First-principles data

With PET-MAD-S 1.6 (machine-learned potential), we obtain for Si3CGe2 (space group Imm2, no. 44) a V/N of 16.9 Å^3/atom.
With LDA, we obtain for the (001) surface plane of high-temperature clinoenstatite (MgSiO3) (9.8 Å film) an ionization energy of 6.50 eV.
Calculations on a (111)-oriented slab of Fe3Pt (about 9 Å thick, with Mn for the outermost Fe) with PW91 yield a total magnetic moment per atom of 2.51 μB per atom.
Calculations on the (010) surface plane of CaZrS3 (space group Pnma, no. 62) (5.5 Å film) with HSE06@PBE yield a calculated direct band gap of 2.936 eV.
Calculations on inverse perovskite Ba3PbO with LDA yield a V/N of 31.0 Å^3/atom. In experiments on Ba3PbO (Pm-3m), the volume is 32.54 Å³/atom (diffraction).
Calculations on the (11-20) surface plane of Mn2SbBi (space group P-6m2, no. 187) (8.4 Å film) with WC yield a calculated bandgap energy of 0.00 eV.
With GGA-PBE, we obtain for a (10-10) film of ZnO (about 11 Å thick) a unit-cell parameter a of 3.287 Å, a unit-cell parameter b of 5.306 Å, an average nearest-neighbor distance ⟨dNN⟩ of 1.944 Å and a thickness t measured between outermost atomic centres of 9.427 Å.
With vdW-DF, we obtain for neutral V_Bi (3-fold site) in BiCl (space group C2/m, no. 12) (24-atom cell, Cl-rich) (remark: doubtful: it includes the strain energy of another functional's geometry) a defect formation enthalpy ΔHf of -0.45 eV.
Calculations on Tl2Te5 (space group I4/m, no. 87) with PBE+D3(BJ) yield a Hill shear modulus of 14.01 GPa, an E_Hill of 34.45 GPa, an elastic stiffness coefficient c11 of 42.56 GPa, an elastic stiffness coefficient c12 of 8.70 GPa, an elastic stiffness coefficient c13 of 10.29 GPa and an elastic stiffness coefficient c33 of 47.64 GPa.
Calculations on Hf4N3 (space group I4/mmm, no. 139) with r²SCAN yield a unit-cell parameter a of 4.515 Å, a lattice constant c of 9.088 Å, a crystal density of 13.55 g/cc, an average nearest-neighbor distance ⟨dNN⟩ of 2.225 Å and a minimum distance between any two atoms of 2.181 Å.
With GGA-PBE, we obtain for the (001) surface plane of MnP-type NiGe (5.7 Å film) (remark: doubtful: it includes the strain energy of another functional's geometry) a surface energy σ of 1.37 J m⁻².
Calculations on beta-Ge3N4 (space group P63/m) with LAK yield a calculated bandgap energy of 3.03 eV.
With GGA-PBEsol, we obtain for Sr2NI (space group R-3m, no. 166) a unit-cell parameter a of 3.964 Å and a lattice constant c of 23.07 Å. Experimentally, it has a = 4.005, c = 23.055 Å (150 K, diffraction).
With GGA-PBEsol, we obtain for N_O (4-fold site) in ordered Sn0.5Si0.5O2 (space group Cmmm, no. 65) (12.5% N) a calculated largest energy gap near the Fermi level of 0.628 eV and a calculated energy gap between occupied and unoccupied states of 0.628 eV.
With GGA-PBE, we obtain for an atomically thin sheet of BiSbSeTe2 a unit-cell parameter a of 4.274 Å, a unit-cell parameter b of 7.426 Å and a thickness t measured between outermost atomic centres of 7.201 Å.
Calculations on the (100) surface plane of rutile SnO2 (4.8 Å film) with GGA-PBEsol (remark: doubtful: it includes the strain energy of another functional's geometry) yield a surface energy σ of 1.31 J m⁻².